Computed values

Compound & Symmetry & Case & measured & Method & Atomic volume [Å³/atom] \\
\hline
Ca2C & Fm-3m & - & - & WC & 20.0 \\
Mn2IrO4 & P2/m & - & - & r²SCAN & 11.1 \\
NbWGe2Si2 & C2/m & at 5 GPa & - & GGA-PBEsol & 14.3 \\
trigonal K$_{2}$TiN$_{2}$ & P$\bar{3}$m1, #164 & (0001) in-plane biaxial strain of -2.4% & - & r²SCAN+rVV10 & 17.4 \\
tetragonal SrCd$_{4}$Ge$_{3}$ & P4/mmm, #123 & - & - & GGA-PBEsol & 23.1 \\
hexagonal YRu$_{3}$B$_{2}$ & P6/mmm, #191 & - & volume = 13.13 Å³/atom (diffraction) & r²SCAN & 13.1 \\
VMo2C2 & R-3m & - & - & SevenNet-l3i5 (machine-learned potential) & 11.4 \\
rhombohedral CdScSbS & R3m, #160 & - & - & GGA-PBEsol & 29.3 \\
orthorhombic CdHg$_{3}$STe$_{3}$ & Amm2, #38 & - & - & GGA-PBEsol & 32.1 \\
orthorhombic MnFe$_{3}$Co$_{3}$ & Fmm2, #42 & uniaxially strained by +2.4% along [010] & - & MEAM (force field) & 11.6 \\
rhombohedral MnRu$_{2}$Zn & R$\bar{3}$m, #166 & - & - & GGA-PBEsol & 12.8 \\
rhombohedral BiVCl$_{6}$ & R$\bar{3}$, #148 & - & - & GGA-PBEsol & 24.1 \\